First-principles data

[DFT-PBE] CdZn2Te3 (C2221, #20), +1.5% (100) biaxial strain: effective mass of electrons = 0.06 m_e
[DFT-PBE] TlPbI3 (Pm-3m), at 4 GPa: cell volume per atom = 42.8 Å³ per atom [measured: TlPbI3 (Cmcm) at ambient pressure: volume = 40.81 Å³/atom (diffraction)]
[SevenNet-l3i5 (machine-learned potential)] LiNbSe3 (C2/m) (remark: doubtful: it relaxed to a cell whose proportions differ from the given one's by over 8%): lowest zone-centre optic mode frequency (negative when imaginary) = 29.80 cm⁻¹
[DFT-PBE] Li3Ag (Fm-3m): D(E) averaged from about 0.2 eV below to about 0.2 eV above EF = 0.375 states/eV per atom, ⟨vF⟩ = 7.597 10⁵ m/s, relative energy E_rel (reference: P63/mmc structure) = -5.63 meV atom⁻¹
[DFT-PBEsol] delafossite CuAlO2 (R-3m, #166): cell volume per atom = 9.3 Å³ per atom [measured: volume = 10.04 Å³/atom (diffraction)]
[DFT-PBEsol] Ti2PdNiSi4 (Pm, #6), P = 3 GPa: D(E) averaged from about 0.2 eV below to about 0.2 eV above EF = 0.441 states/eV per atom
[DFT-r2SCAN] LaBiAl2O6 (I-42m), +0.75% uniaxial strain along [100] (remark: doubtful): hole conductivity effective mass (directional harmonic mean) = 1.328 m_e
[DFT (LDA)] MnS (I-4m2): cell volume per atom = 18.1 Å³ per atom [measured: MnS (F-43m): volume = 21.95 Å³/atom (diffraction)]
[PBE+U] La3CoO6 (Cmc21, #36): total magnetic moment per atom = 0.40 Bohr magnetons per atom
[DFT (LDA)] ordered W0.75Mo0.25S0.5Te1.5 (Pm, #6) (remark: doubtful: it includes the strain energy of another functional's geometry): ΔHf = -0.35 eV/atom
[SCAN] ceria (CeO2) (Fm-3m, #225) (remark: without LO-TO splitting): ω_max(Γ) = 427 cm⁻¹ [measured: highest zone-centre phonon = 462 cm⁻¹ (cubic fluorite, powder, Raman spectroscopy)]
[DFT-r2SCAN] CuBiO2 (Immm), -2.25% biaxial strain in the (010) plane: effective mass of electrons = 0.37 m_e
[WC] PbSrTi2O6 (P4mm, #99): ΔHf = -2.92 eV/atom
[PET-OMat-S (machine-learned potential)] RuIr3Si8 (Cmmm, #65): cell volume per atom = 15.6 Å³ per atom
[revPBE] ordered Hf0.5Zr0.5C (Fd-3m, #227): D(E) averaged from about 0.4 eV below to about 0.4 eV above EF = 0.153 states/eV per atom
[WC] cubic InP (F-43m, #216), uniaxial [111] strain of +1%: effective mass of electrons = 0.04 m_e [measured: unstrained InP (F-43m): electron mass = 0.077 m_e (conductivity)]
[DFT-PBE] SnSb2Se2Te2, sheet (remark: doubtful): EA = 4.36 eV
[DFT-PBEsol] PbH4 (Cmcm, #63): mass per unit volume = 6.208 g cm⁻³, average nearest-neighbor distance ⟨dNN⟩ = 1.124 Å, cell length a = 4.263 Å, lattice parameter b = 11.17 Å, unit cell dimension c = 4.747 Å, mean bond length between the Pb site and its 3 nearest neighbours = 2.690 Å
[DFT-PBE] ordered Mg0.5Zn0.5Se (Cm, #8): hole conductivity effective mass (directional harmonic mean) = 0.346 m_e
[GW (G0W0 from PBE)] tetragonal rutile SnO2, relaxed from the Pnnm structure: computed electronic band gap = 1.86 eV [measured: band gap = 3.7 eV (n-type)]
[rigid-ion Morse (force field)] tetragonal SrTiO3, -3.6% (001) biaxial strain (remark: doubtful): energy difference ΔE with respect to the unstrained lattice = 28.34 meV atom⁻¹, average in-plane stress (tensile positive) = -11.12 GPa
[DFT-PBEsol] CsPt2S3 (R-3m): ΔHf = -0.74 eV/atom
[DFT-PBE] cubic BaNbO3, uniaxial [110] strain of +0.75%: mass per unit volume = 6.581 g cm⁻³, average nearest-neighbor distance ⟨dNN⟩ = 2.230 Å, smallest first-neighbour distance of oxygen = 2.057 Å, d_max from O to its first coordination shell = 2.065 Å, mean transverse strain ε_trans = -0.213 %
[DFT-r2SCAN] ordered Mg0.5Cd0.5CuO2 (Pm, #6), Pm configuration, 46% heteroatomic pairs: D(E) averaged from about 0.4 eV below to about 0.4 eV above EF = 0.389 states/eV per atom, electron spin polarization in an energy window around EF = -71.74 %, maximum site-projected spin moment = 0.610 μB